First-principles data

MgAl [R-3m] by MEAM (force field) -> lowest optical-branch frequency at the BZ center (negative for an imaginary mode) 160.2 cm^-1
beta-Li3VO4, uniaxial strain ε = -0.8% along [010] by DFT-PBE -> lowest optical-branch frequency at the BZ center (negative for an imaginary mode) 143.8 cm^-1, mean electronic dielectric constant ε∞ 3.185, zero-frequency electronic refractive index (directional average) 1.784
TiAgAl [P3m1] by DFT-PBEsol -> lowest optical-branch frequency at the BZ center (negative for an imaginary mode) 54.42 cm^-1
HfVNbN3 [Imm2] by PET-MAD-S 1.6 (machine-learned potential) -> lowest optical-branch frequency at the BZ center (negative for an imaginary mode) -149.5 cm^-1
Al4As3Sb [Pmm2] by DFT (LDA) -> lowest optical-branch frequency at the BZ center (negative for an imaginary mode) 68.63 cm^-1
CsCu2Br3 [Cmcm] by WC -> lowest optical-branch frequency at the BZ center (negative for an imaginary mode) 18.22 cm^-1
InGa2N3 [I-4m2], +2% biaxial strain in the (001) plane by CHGNet 0.3.0 (machine-learned potential) -> lowest optical-branch frequency at the BZ center (negative for an imaginary mode) 94.34 cm^-1
Al2AsSb [R3m] by PET-OMat-S (machine-learned potential) -> lowest optical-branch frequency at the BZ center (negative for an imaginary mode) 58.41 cm^-1
Ag5AsBr2 [R-3m] by MACE-MPA-0 (machine-learned potential) -> lowest optical-branch frequency at the BZ center (negative for an imaginary mode) 19.55 cm^-1
NbSe2, sheet by MS2 -> lowest optical-branch frequency at the BZ center (negative for an imaginary mode) 147.7 cm^-1
3C-SiC [F-43m], uniaxial strain ε = +1.2% along [001] by DFT-PBEsol -> lowest optical-branch frequency at the BZ center (negative for an imaginary mode) 780.0 cm^-1, mean electronic dielectric constant ε∞ 7.088, zero-frequency electronic refractive index (directional average) 2.662, birefringence (ne − no) 0.012 [experimental value: unstrained SiC (F-43m): refractive index = 2.55 (300 K); unstrained SiC (moissanite, P63mc): size of the birefringence = 0.043 (synthetic); unstrained SiC (zincblende, F-43m): electronic permittivity = 6.48]
α-Sn [Fd-3m], -0.8% uniaxial strain along [001] by GFN1-xTB (tight binding) -> lowest optical-branch frequency at the BZ center (negative for an imaginary mode) 213.6 cm^-1
PbO, sheet, in-plane strain: +1.5%, biaxial by DFT-PBE -> lowest optical-branch frequency at the BZ center (negative for an imaginary mode) 77.34 cm^-1
K2ClBr [R-3m] by DFT (LDA) -> lowest optical-branch frequency at the BZ center (negative for an imaginary mode) 97.99 cm^-1
TaAs [P-6m2] by DFT (LDA) -> lowest optical-branch frequency at the BZ center (negative for an imaginary mode) 252.4 cm^-1
SnGeBi4Se8 [C2/m] by rVV10 -> lowest optical-branch frequency at the BZ center (negative for an imaginary mode) -25.87 cm^-1
SiGe [Cm], biaxial ε∥ = -0.8%, (010) plane by DFT-PBE -> lowest optical-branch frequency at the BZ center (negative for an imaginary mode) 87.75 cm^-1
VZn2Al [P4/mmm], biaxial ε∥ = -3%, (100) plane by DFT (LDA) -> lowest optical-branch frequency at the BZ center (negative for an imaginary mode) 181.0 cm^-1
MgZnTe2 [P-4m2], biaxial ε∥ = +2%, (001) plane by DFT-PBEsol -> lowest optical-branch frequency at the BZ center (negative for an imaginary mode) 56.43 cm^-1, mean electronic dielectric constant ε∞ 7.202, zero-frequency electronic refractive index (directional average) 2.684
PbSiN2 [R3m] by PBE+D3(BJ) -> lowest optical-branch frequency at the BZ center (negative for an imaginary mode) 118.5 cm^-1, mean electronic dielectric constant ε∞ 7.899, zero-frequency electronic refractive index (directional average) 2.811
MoSeTe [P-6m2] by DFT (LDA) -> lowest optical-branch frequency at the BZ center (negative for an imaginary mode) 29.57 cm^-1
MgO [Fm-3m], biaxial ε∥ = +3%, (111) plane by DFT-PBEsol -> lowest optical-branch frequency at the BZ center (negative for an imaginary mode) 345.4 cm^-1, mean electronic dielectric constant ε∞ 3.237, zero-frequency electronic refractive index (directional average) 1.799, birefringence (ne − no) -0.015 [experimental value: unstrained MgO (Fm-3m): refractive index = 1.736 (visible spectrum); unstrained MgO (NaCl type, Fm-3m): electronic permittivity = 3]
Sb2Se3, sheet by DFT-PBE -> lowest optical-branch frequency at the BZ center (negative for an imaginary mode) 48.34 cm^-1
ErTaO2S2 [R-3m] by SevenNet-0 (machine-learned potential) -> lowest optical-branch frequency at the BZ center (negative for an imaginary mode) -148.0 cm^-1
CsCl-type SiRu [Pm-3m], biaxial ε∥ = +1.6%, (001) plane by PET-OMat-S (machine-learned potential) -> lowest optical-branch frequency at the BZ center (negative for an imaginary mode) 208.7 cm^-1
YTaO4 [Cmmm] by WC -> lowest optical-branch frequency at the BZ center (negative for an imaginary mode) -112.5 cm^-1
RbK5I6 [C2/m] by MACE-MPA-0+D3(BJ) (machine-learned potential) -> lowest optical-branch frequency at the BZ center (negative for an imaginary mode) 39.47 cm^-1
B1 VC, biaxial ε∥ = +1%, (001) plane by PET-OMat-S (machine-learned potential) -> lowest optical-branch frequency at the BZ center (negative for an imaginary mode) 532.2 cm^-1
Y3In2N5 [R-3m] by DFT-r2SCAN -> lowest optical-branch frequency at the BZ center (negative for an imaginary mode) 71.04 cm^-1
Y4Bi3Sb [Pm-3m], +4.5% shear strain between [110] and [001] by DFT-PBE -> lowest optical-branch frequency at the BZ center (negative for an imaginary mode) 46.93 cm^-1
CaCdMo2O8 [I-4] by SevenNet-l3i5 (machine-learned potential) -> lowest optical-branch frequency at the BZ center (negative for an imaginary mode) 90.07 cm^-1
PrPdInO4 [I4mm] by MACE-MPA-0 (machine-learned potential) -> lowest optical-branch frequency at the BZ center (negative for an imaginary mode) -115.9 cm^-1